Calculated properties

MN12-SX gives cubic perovskite CsMgCl3 a calculated smallest valence-to-conduction band gap at the same k-point of 6.204 eV. Experimentally, CsMgCl3 (P63/mmc) has a band gap of 8.5 eV. DFT-PBEsol predicts that As1 B5 N3 P1 (Imm2) ([001], [100] shear strain component = +1.5%) has a strain energy per atom of 1.413 meV atom⁻¹ and a stress in shear of 3.661 GPa. SCAN predicts that CoGe2 (Fm-3m) (on the lattice of CoSi2) has a magnetic moment per atom of 0.00 μB/atom. WC gives Mg1 Te1 (F-43m) ((111) in-plane biaxial strain of -2%) a strain energy per atom of 5.221 meV atom⁻¹ and a mean in-plane stress (negative in compression) of -1.262 GPa. hybrid DFT (HSE06) gives ordered Mg0.4Cd0.2Zn0.4Te (R3m) a calculated Eg of 2.09 eV. PET-MAD-S 1.6 (machine-learned potential) gives C1 Ge7 (Amm2) a V/N of 19.9 Å³ per atom. DFT (r2SCAN) gives gray tin (Sn) (-3% [110] uniaxial strain, lateral dimensions fixed) a mean density of states in a window of roughly ±0.2 eV centred on EF of 0.031 states/eV per atom, a strain energy per atom of 8.429 meV atom⁻¹ and an axial stress under uniaxial loading (tensile positive) of -2.572 GPa. DFT (LDA) gives fluorite-type SrCl2 (remark: doubtful: it includes the strain energy of another functional's geometry) an E_form of -2.73 eV per atom. In the lab, it shows a formation enthalpy of -828.9 kJ/mol (cubic, 298 K). DFT-PBEsol gives ordered Al2Se1.5S0.5Te (C2) (remark: doubtful: this method may have relaxed the cell to another structure than the given one) a mean density of states in a window of roughly ±0.2 eV centred on EF of 0.053 states/eV per atom. r2SCAN+D3(BJ)-ATM predicts that Rh2PdZn3 (P4/mmm) (+1% biaxial strain in the (100) plane) has a mean density of states in a window of roughly ±0.2 eV centred on EF of 0.369 states/eV per atom, a strain energy per atom of 1.778 meV atom⁻¹ and a mean in-plane stress (negative in compression) of 2.183 GPa. DFT (r2SCAN) predicts that Bi2O2Se (I4/mmm) (+1.5% shear strain between [001] and [110]) has a strain energy per atom of 0.116 meV atom⁻¹ and a stress in shear of 0.143 GPa. SevenNet-0 (machine-learned potential) predicts that InB3Sb2As2 (Amm2) has a lowest optical phonon frequency at Γ (imaginary shown as negative) of 25.69 cm-1.